trigonal intermetallic CoCuAl3 [P3m1, #156] was studied in EAM (force field) (remark: without LO-TO splitting), where its maximum zone-center phonon frequency (no LO-TO splitting) equals 320 cm⁻¹.
tetragonal HfS4Si [I41/amd, #141] was studied in DFT-PBEsol (remark: without LO-TO splitting), where its maximum zone-center phonon frequency (no LO-TO splitting) equals 580 cm⁻¹.
As measured, Si0.5Ge0.5 (diamond-type random alloy, Fd-3m) has a highest zone-centre phonon of 490 cm⁻¹ (film, 300 K, Raman scattering). Within DFT-PBEsol, rhombohedral GeSi [R-3m, #166] (remark: without LO-TO splitting) is found to have a maximum zone-center phonon frequency (no LO-TO splitting) of 481 cm⁻¹.
Within PBEsol+D3, tetragonal Mg3STe2 [I-4m2, #119] (remark: without LO-TO splitting) is found to have a maximum zone-center phonon frequency (no LO-TO splitting) of 329 cm⁻¹.
fcc H2Sc was studied in DFT-PBEsol (remark: without LO-TO splitting), where its maximum zone-center phonon frequency (no LO-TO splitting) equals 1210 cm⁻¹.
trigonal tantalum niobium carbide TaNbC2 [P-3m1, #164] was studied in MACE-MPA-0 (machine-learned potential) (remark: without LO-TO splitting), where its maximum zone-center phonon frequency (no LO-TO splitting) equals 585 cm⁻¹.
trigonal C3MoSi2 [P3m1, #156] was studied in DFT-PBEsol (remark: without LO-TO splitting), where its maximum zone-center phonon frequency (no LO-TO splitting) equals 790 cm⁻¹.
hexagonal SiSn [P63mc, #186] (+0.75% (0001) biaxial strain) was studied in DFT-PBEsol (remark: without LO-TO splitting), where its maximum zone-center phonon frequency (no LO-TO splitting) equals 336 cm⁻¹.
Within PET-OMAD-S (machine-learned potential), hexagonal zirconium tantalum niobium nitride ZrTaNb2N4 [P-6m2, #187] (remark: without LO-TO splitting) is found to have a maximum zone-center phonon frequency (no LO-TO splitting) of 654 cm⁻¹.
rhombohedral indium gallium nitride In3GaN4 [R-3m, #166] was studied in DFT-PBEsol (remark: without LO-TO splitting), where its maximum zone-center phonon frequency (no LO-TO splitting) equals 561 cm⁻¹.
rock-salt TiN [Fm-3m] (-1.2% uniaxial strain along [110]) was studied in GFN1-xTB (tight binding) (remark: without LO-TO splitting), where its maximum zone-center phonon frequency (no LO-TO splitting) equals 297 cm⁻¹.
Measurements on F2Sr (fluorite, Fm-3m) at ambient pressure find a highest zone-centre phonon of 383 cm⁻¹ (300 K). Within PET-OMAD-S (machine-learned potential), cubic F2Sr (under 6 GPa) (remark: without LO-TO splitting) is found to have a maximum zone-center phonon frequency (no LO-TO splitting) of 316 cm⁻¹.